full-Heusler TiRu₂Si by M06-SX → calculated band gap 1.02 eV [measured: band gap = 0.24 eV (polycrystal)]
FeCoNi3 (Cm) by hybrid DFT (HSE06) → calculated band gap 0.00 eV
TiCo₂NiSi₂(100) slab (Pmn2₁), t_film = 3.6 Å by DFT (PBEsol) (remark: doubtful: the gap is so narrow that the bands may be crossed or inverted) → calculated band gap 0.06 eV
BaSrCrO₄(010) slab (P2₁/m), t_film = 8.7 Å by HISS → calculated band gap 3.96 eV